r²SCAN gives monoclinic LaTi₂Pd₂ [C2/m] a largest atomic moment of 0.80 μB, a magnetisation of 0.00 T, a size of the spin polarisation at Fermi level of 0.00 % and a lead of parallel spins over the best other order of -9 meV per magnetic atom.
r2SCAN+rVV10 gives tetragonal Fr₂K₄Co₂O₅ [P4₂/mnm] a largest atomic moment of 2.22 μB, a magnetisation of 0.00 T and a lead of parallel spins over the best other order of -88.8 meV per magnetic atom.
r²SCAN predicts that orthorhombic DyFeAl₄ [Pmma] (remark: 4f moments left out) has a largest atomic moment of 1.34 μB, a magnetisation of 0.00 T, a size of the spin polarisation at Fermi level of 0.00 % and a lead of parallel spins over the best other order of -33 meV per magnetic atom.
r²SCAN predicts that tetragonal Ti₄CrC₄ [I4/m] has a largest atomic moment of 2.27 μB, a magnetisation of 0.00 T, a size of the spin polarisation at Fermi level of 0.00 % and a lead of parallel spins over the best other order of -31 meV per magnetic atom.
r²SCAN gives orthorhombic La₃NiSn₂ [Pnma] (remark: the magnetic order is undecided) a largest atomic moment of 0.12 μB, a magnetisation of 0.06 T and a size of the spin polarisation at Fermi level of 53 %.
r²SCAN gives orthorhombic SmFe₂Al [Pmma] (remark: 4f moments left out; the magnetic order is undecided) a largest atomic moment of 2.51 μB, a magnetisation of 0.68 T, a size of the spin polarisation at Fermi level of 3 % and a lead of parallel spins over the best other order of 3 meV per magnetic atom.
r²SCAN gives rhombohedral Sc₃Fe₇B₂ [R3̄m] a largest atomic moment of 2.62 μB, a magnetisation of 0.97 T, a size of the spin polarisation at Fermi level of 3.8 % and a lead of parallel spins over the best other order of 20 meV per magnetic atom.
HSE06 predicts that triclinic Cr₆O₁₁ [P1̄] has a largest atomic moment of 2.35 μB and a magnetisation of 1.00 T.
r2SCAN+rVV10 gives hexagonal NbMnSi [P6̄2m] a largest atomic moment of 2.79 μB, a magnetisation of 0.00 T, a size of the spin polarisation at Fermi level of 0.00 % and a lead of parallel spins over the best other order of -85 meV per magnetic atom.
HSE06 gives monoclinic Lu₂V₂O₇ [C2/m] (remark: the magnetic order is undecided) a largest atomic moment of 0.80 μB, a magnetisation of 0.15 T and a lead of parallel spins over the best other order of 0.0 meV per magnetic atom. As measured, Lu2V2O7 (Fd-3m) has an ordered moment of 0.97 μB (powder, for V, 5 K, SQUID saturation moment per V). As measured, Lu2V2O7 (pyrochlore, Fd-3m) has a saturation moment per atom of 0.169 μB (4.2 K).
r²SCAN predicts that trigonal Ni₄Ta₂O₉ [P3̄c1] has a largest atomic moment of 1.63 μB, a magnetisation of 0.00 T and a lead of parallel spins over the best other order of -13 meV per magnetic atom.
r2SCAN+U gives sarcopside-type trinickel bis(orthophosphate) (remark: the magnetic order is undecided) a largest atomic moment of 1.72 μB, a magnetisation of 0.17 T and a lead of parallel spins over the best other order of -5 meV per magnetic atom.
r2SCAN+U gives orthorhombic cobalt dititanate [Cmcm] a largest atomic moment of 2.54 μB, a magnetisation of 0.00 T and a lead of parallel spins over the best other order of -12 meV per magnetic atom.
OFR2 predicts that hexagonal Mo₂Fe₃Si [P6₃/mmc] has a largest atomic moment of 1.68 μB, a magnetisation of 0.83 T, a size of the spin polarisation at Fermi level of 46 % and a lead of parallel spins over the best other order of 17 meV per magnetic atom.
r²SCAN gives tetragonal Sr₂TcO₄ [I4/mmm] a largest atomic moment of 1.47 μB, a magnetisation of 0.00 T and a lead of parallel spins over the best other order of -320 meV per magnetic atom.
r²SCAN gives rhombohedral Mg₂CoCr₃S₈ [R3̄m] a largest atomic moment of 2.76 μB, a magnetisation of 0.00 T and a lead of parallel spins over the best other order of -4 meV per magnetic atom.
r²SCAN gives orthorhombic Fe₃Zn₅ [Cmmm] a largest atomic moment of 2.69 μB, a magnetisation of 0.83 T, a size of the spin polarisation at Fermi level of 12 % and a lead of parallel spins over the best other order of 33 meV per magnetic atom.
r²SCAN gives BaCrN2 [Cmce] a largest atomic moment of 1.03 μB, a magnetisation of 0.00 T, a size of the spin polarisation at Fermi level of 0.00 % and a lead of parallel spins over the best other order of -81 meV per magnetic atom.
HSE06 gives orthorhombic BiMn₂O₅ [Pbam] a largest atomic moment of 3.28 μB, a magnetisation of 0.00 T and a lead of parallel spins over the best other order of -11 meV per magnetic atom.
r²SCAN gives monoclinic Zr₂CoGe₂ [C2/m] a largest atomic moment of 1.08 μB, a magnetisation of 0.00 T, a size of the spin polarisation at Fermi level of 0.00 % and a lead of parallel spins over the best other order of -17 meV per magnetic atom.
r²SCAN predicts that LaFe12B6 [R-3m] has a largest atomic moment of 2.57 μB, a magnetisation of 1.48 T, a size of the spin polarisation at Fermi level of 33 % and a lead of parallel spins over the best other order of 81 meV per magnetic atom. Measurements on it find an ordered moment of 0.43 μB (for Fe, neutron diffraction).
r²SCAN gives perovskite YTiO₃ a largest atomic moment of 0.65 μB, a magnetisation of 0.20 T and a lead of parallel spins over the best other order of 10 meV per magnetic atom. Experimentally, YTiO3 (Pnma) has an ordered moment of 0.753 μB (for Ti, the component along the 7.6 Å axis, at 2 K, by neutron diffraction, on a powder) and a saturation moment per atom of 0.168 μB (orthorhombic GdFeO3-type perovskite, single crystal, 5 K, SQUID magnetometry).
r2SCAN+U gives Cu3Nb2O8 [P-1] a largest atomic moment of 0.71 μB, a magnetisation of 0.00 T and a lead of parallel spins over the best other order of -7 meV per magnetic atom. When it is measured, the ordered moment is 0.69 μB (triclinic, polar helicoidal magnetic phase, powder, for Cu, 1.6 K).
r²SCAN predicts that orthorhombic ZnNi₄O₆ [Cmcm] has a largest atomic moment of 1.59 μB, a magnetisation of 0.00 T, a size of the spin polarisation at Fermi level of 0.00 % and a lead of parallel spins over the best other order of -55 meV per magnetic atom.